DFT results

Crystal	Space group	Theory	Mean atomic volume [Å^3/atom]	experiment
KMnF4	Fdd2	DFT-r2SCAN	14.2	KMnF4 (P21/c): volume = 14.15 Å³/atom (293 K, diffraction)
Se	Fd-3m	DFT-PBE	25.6	Se (P21/c): volume = 29.81 Å³/atom (299 K, diffraction)
Co3Te8	R-3	DFT-r2SCAN	23.5	-
MgHfN2	R-3m	r2SCAN+rVV10	11.1	-
vanadium(III) oxyfluoride	P2_1/c	DFT-r2SCAN	10.8	-
InScTe4Tl2	I-42m	r2SCAN+rVV10	32.9	-
BaHISe	C2/m	DFT-r2SCAN	35.8	-
Mn2Sb2Te5	P-3m1	r2SCAN+rVV10	31.9	-
B7F3O9	R3	DFT-PBE	27.6	-
Co3Fe9O16	P2	r2SCAN+U	10.6	-
Be2OF2	Cmc21	DFT-r2SCAN	8.8	-
Ca2ZnAl2N4	C2/c	DFT-r2SCAN	12.4	-